First-principles data

crystal  symmetry  functional  bandgap pressure coefficient α_P [meV/GPa]  calculated band gap volume deformation potential [eV]  calculated derivative of the smallest direct gap with respect to ln V [eV]  volume dependence of the magnetic moment, ∂ln m/∂ln V  incompressibility K [GPa]  experimental value
Se2V  R3m  r²SCAN+rVV10  -48.5  1.62  -0.58  0.42  33.3  Se2V (1T trigonal, P-3m1): bulk modulus 46.5 GPa (300 K, high-pressure powder x-ray diffraction)